compound  space group  case  functional  remark  result  experiment
Cs3SbF6  No. 146  on the lattice of Rb3SbF6  hybrid DFT (HSE06)  -  theoretical smallest direct gap 6.002 eV  -
SiCN2  No. 31  -  r²SCAN+D3(BJ)  -  theoretical smallest direct gap 2.712 eV  -
Ag2SiSe3  No. 36  -  hybrid DFT (HSE06)  -  theoretical smallest direct gap 1.850 eV; hole mass (harmonic mean over directions) 0.699 m_e  -
PbTl2Br4  No. 12  -3.6% uniaxial strain along [100], other dimensions held  hybrid DFT (HSE06)  -  theoretical smallest direct gap 2.829 eV; energy relative to the unstrained cell 1.408 meV/atom; uniaxial stress, positive in tension -0.387 GPa  -
In4Ga4P5As3  No. 25  -  sX-LDA  -  theoretical smallest direct gap 0.874 eV  -
Au2CaGeS2Se2  No. 5  +1.2% biaxial strain in the (100) plane  HSE06+D3  -  theoretical smallest direct gap 2.107 eV; hole mass (harmonic mean over directions) 0.575 m_e; energy relative to the unstrained cell 1.076 meV/atom; mean in-plane stress, positive in tension 0.593 GPa  -
GaBP2  No. 156  -1.6% biaxial strain in the (11-20) plane  hybrid DFT (HSE06)  -  theoretical smallest direct gap 1.113 eV  -
Au2KCsCl8  No. 5  +4.5% shear strain between [010] and [001]  DFT-PBEsol  -  theoretical smallest direct gap 1.986 eV  -
Ga2AgPSe2  No. 119  -  hybrid DFT (HSE06)  -  theoretical smallest direct gap 1.325 eV  -
Al5In2Sb6As  No. 160  -3% biaxial strain in the (0001) plane  hybrid DFT (HSE06)  -  theoretical smallest direct gap 0.636 eV; energy relative to the unstrained cell 20.90 meV/atom; mean in-plane stress, positive in tension -3.858 GPa  -
TlLaTe2  No. 166  -  GW (G0W0@PBE)  -  theoretical smallest direct gap 2.292 eV  -
Ga2Zn6Ag3BO12  No. 23  +2.25% biaxial strain in the (010) plane  hybrid DFT (HSE06)  -  theoretical smallest direct gap 1.696 eV  -
C9H3BCl4F2N2  No. 2  -  HSE06+D3(BJ)  -  theoretical smallest direct gap 2.099 eV; hole mass (harmonic mean over directions) 3.432 m_e  -
β-GaAgO2  -  +5.4% shear strain between [001] and [010]  hybrid DFT (HSE06)  -  theoretical smallest direct gap 1.931 eV; median energy of the optical transitions 9.685 eV; energy relative to the unstrained cell 3.795 meV/atom; shear stress 1.646 GPa  unstrained GaAgO2 (β, cristobalite structure, Pna21): band gap = 2.18 eV
C8H7SbO2  No. 4  -  rVV10  -  theoretical smallest direct gap 2.092 eV  -
ordered GaTe0.5Se0.5  -  2D slab  vdW-DF-cx  -  theoretical smallest direct gap 1.354 eV  -
Mg2SrSb2O8  No. 148  -  WC  -  theoretical smallest direct gap 2.271 eV  -
α-N  No. 205  +1.5% shear strain between [001] and [110]  HSE06+D3(BJ)  -  theoretical smallest direct gap 9.451 eV  N2 (Pa-3): optical gap = 8.5 eV (film, 6 K, VUV absorption)
PdTa2S6  No. 12  +3% biaxial strain in the (100) plane  HSEsol  -  theoretical smallest direct gap 1.062 eV  -
HfScNO2  No. 24  +2% biaxial strain in the (001) plane, other dimensions held  hybrid DFT (HSE06)  -  theoretical smallest direct gap 3.856 eV; hole mass (harmonic mean over directions) 0.906 m_e; energy relative to the unstrained cell 15.15 meV/atom; mean in-plane stress, positive in tension 9.946 GPa  -
InAlPSb  No. 6  -  PBE0  -  theoretical smallest direct gap 1.554 eV  -
C10H16N4O4  No. 14  -  HSE06+D3(BJ)  -  theoretical smallest direct gap 4.926 eV  -
FeSc3O6  No. 36  spins alternating (001) planes  DFT (r2SCAN)  -  theoretical smallest direct gap 2.244 eV  -
Cs2UO2Cl4  C2/m  -  M05  -  theoretical smallest direct gap 5.013 eV  -
face-centered cubic Ar  -  +1.6% biaxial strain in the (111) plane, other dimensions held  DFT (LDA)  -  theoretical smallest direct gap 8.315 eV  unstrained Ar (Fm-3m): band gap = 14.16 eV (limit of the j=3/2 exciton series)
Sc2CuAgO4  C2/m  at 4.5 GPa  hybrid DFT (HSE06)  -  theoretical smallest direct gap 3.785 eV  -
GaAlTeSSe  No. 7  +2.25% shear strain between [100] and [010]  DFT (r2SCAN)  -  theoretical smallest direct gap 2.295 eV  -
Hg3SiS2F6  No. 164  -  DD-r²SCANH  -  theoretical smallest direct gap 5.905 eV  -
YInCu2Te4  P2/m  -  M08-HX  -  theoretical smallest direct gap 2.813 eV; median energy of the optical transitions 6.292 eV  -
Sn2GeS6  No. 164  on the lattice of Sn2GeSe6  hybrid DFT (HSE06)  -  theoretical smallest direct gap 1.459 eV  -
Ti2N2O  No. 164  -  DFT (LDA)  -  theoretical smallest direct gap 0.697 eV  -
chalcopyrite AgInSe2  I-42d  +2.4% uniaxial strain along [001]  rMGGAC  doubtful: the run may have ended in a false, metastable or unconverged electronic or spin state  theoretical smallest direct gap 1.106 eV  unstrained AgInSe2 (chalcopyrite, I-42d): band gap = 1.2 eV (298 K)